Compound & Space group & System & experimental value & Functional & Remark & Result \\
\hline
RbYHf$_{2}$O$_{6}$ & P4/mmm, #123 & in the KYHf$_{2}$O$_{6}$ lattice & - & HSE06@PBE & - & calculated lowest direct bandgap 5.188 eV \\
zinc-blende CdTe & F-43m & +1.2% uniaxial strain along [001] & - & PET-OMat-S+D3(BJ) (machine-learned potential) & - & total energy per atom referenced to zero strain 0.273 meV atom⁻¹; σ (uniaxial, tension positive) 0.206 GPa \\
ordered MoTe$_{1.5}$S$_{0.5}$ & - & freestanding sheet, +4.8% in-plane biaxial strain & - & LDA & - & calculated VBM–CBM gap 0.6 eV \\
AgCuSn$_{8}$ & C222, #21 & - & - & r²SCAN & - & electronic density of states near the Fermi level (within about 0.2 eV) 0.439 states/eV per atom \\
ordered ZnS$_{0.75}$Se$_{0.25}$ & P3m1, #156 & shear strain of +3.6% between the [0001] and [1$\bar{1}$00] directions & - & GGA-PBE & - & total energy per atom referenced to zero strain 2.280 meV atom⁻¹; shearing stress (τ) 0.968 GPa \\
MgCdZnO$_{3}$ & Imm2, #44 & uniaxial strain ε = -1.5% along [100] & - & PBE0@PBE & - & calculated VBM–CBM gap 2.9 eV \\
hcp Ni & P6$_{3}$/mmc, #194 & +3% (0001) biaxial strain, out-of-plane dimension fixed & - & PET-OMat-S (machine-learned potential) & without LO-TO splitting & highest Γ-point phonon frequency 267 cm⁻¹ \\
CdP2 & P43212 & on the lattice of ZnP2 & unstrained CdP2 (phase not stated): band gap = 1.93 eV (approximate) & HSE06@PBE & - & calculated VBM–CBM gap 2.0 eV \\
ordered SnS$_{1.5}$Se$_{0.5}$ & P3m1, #156 & (0001) biaxial strain, ε = -1% & - & PBEsol+D3(BJ) & - & total energy per atom referenced to zero strain 2.319 meV atom⁻¹; ⟨σ$_{∥}$⟩ (tension positive) -1.597 GPa \\
LaYAl$_{2}$O$_{6}$ & I$\bar{4}$2m, #121 & (001) biaxial strain, ε = -1% & - & optB86b-vdW & - & electron band mass 0.67 m_0 \\
Ag$_{5}$CuIn$_{2}$ & Pm, #6 & - & - & PET-MAD-S 1.6 (machine-learned potential) & - & lowest zone-centre optic mode frequency (negative when imaginary) 69.77 cm⁻¹ \\
Ni2CuSn & F-43m & at 8 GPa & Ni2CuSn (Fm-3m) at ambient pressure: volume = 13.05 Å³/atom (diffraction) & GGA-PBEsol & - & average volume per atom 13 Å3/atom \\
Pb$_{3}$SO$_{6}$ & Cmcm, #63 & - & - & rVV10 & doubtful & direction-averaged hole mass m$_{h}$ (harmonic mean) 3.677 m_0 \\
ordered W$_{0.5}$Mo$_{0.5}$Se$_{1.5}$Te$_{0.5}$ & P3m1, #156 & uniaxial strain ε = -1.5% along [11$\bar{2}$0] & - & PBE0 & - & calculated lowest direct bandgap 1.935 eV \\
PdCd & P-6m2 & on the lattice of AgCd & - & r²SCAN & - & K$_{0}$ 68 GPa \\
VBr$_{3}$ & - & freestanding sheet, +1% in-plane biaxial strain & - & HSE06 & - & calculated VBM–CBM gap 2.3 eV \\
rutile VO$_{2}$ & - & external pressure of 2.5 GPa & VO2 (C4 (rutile type), P42/mnm) at ambient pressure: density = 4.65 g/cm³; VO2 (R, P42/mnm) at ambient pressure: a = 4.55, c = 2.86 Å & r²SCAN & - & a 4.554 angstrom; c-axis lattice parameter 2.765 angstrom; mass density 4.802 g/cc; mean NN distance 1.899 angstrom; shortest center-to-vertex distance in the V coordination polyhedron 1.899 angstrom; longest V–neighbour distance in the first coordination sphere 1.919 angstrom \\
LiCd & P4/mmm, #123 & in the LiZn lattice & - & GGA-PBE & - & electronic density of states near the Fermi level (within about 0.2 eV) 0.249 states/eV per atom; ⟨v$_{F}$⟩ 12.23 10⁵ m/s \\
ScTaO$_{4}$ & Cmc2$_{1}$, #36 & +3% (001) biaxial strain, out-of-plane dimension fixed & - & GGA-PBEsol & - & total energy per atom referenced to zero strain 22.30 meV atom⁻¹; ⟨σ$_{∥}$⟩ (tension positive) 9.671 GPa \\
ordered Cd$_{0.5}$Zn$_{0.5}$H$_{2}$ & Cmmm, #65 & - & - & SevenNet-l3i5 (machine-learned potential) & - & lowest zone-centre optic mode frequency (negative when imaginary) 42.28 cm⁻¹ \\
ordered Mg$_{0.5}$Zn$_{0.5}$O & R3m, #160 & (0001) biaxial strain, ε = +1.2% & - & r²SCAN & without LO-TO splitting & highest Γ-point phonon frequency 547 cm⁻¹ \\
Ca3BaS & Pm-3m & - & - & PET-OMAD-S (machine-learned potential) & - & polycrystalline shear modulus in the Voigt-Reuss-Hill approximation 6.04 GPa; VRH-averaged elastic modulus E 16.94 GPa; stiffness matrix element C11 30.56 GPa; stiffness matrix element C12 28.11 GPa; stiffness matrix element C44 14.78 GPa \\
KAgBr$_{2}$ & P$\bar{3}$m1, #164 & - & - & LDA & without LO-TO splitting & highest Γ-point phonon frequency 165 cm⁻¹ \\
hexagonal diamond Sn & P63/mmc & -1% biaxial strain in the (11-20) plane & unstrained Sn (I41/amd): volume = 27.06 Å³/atom (298 K, diffraction) & GGA-PBE & - & average volume per atom 36 Å3/atom \\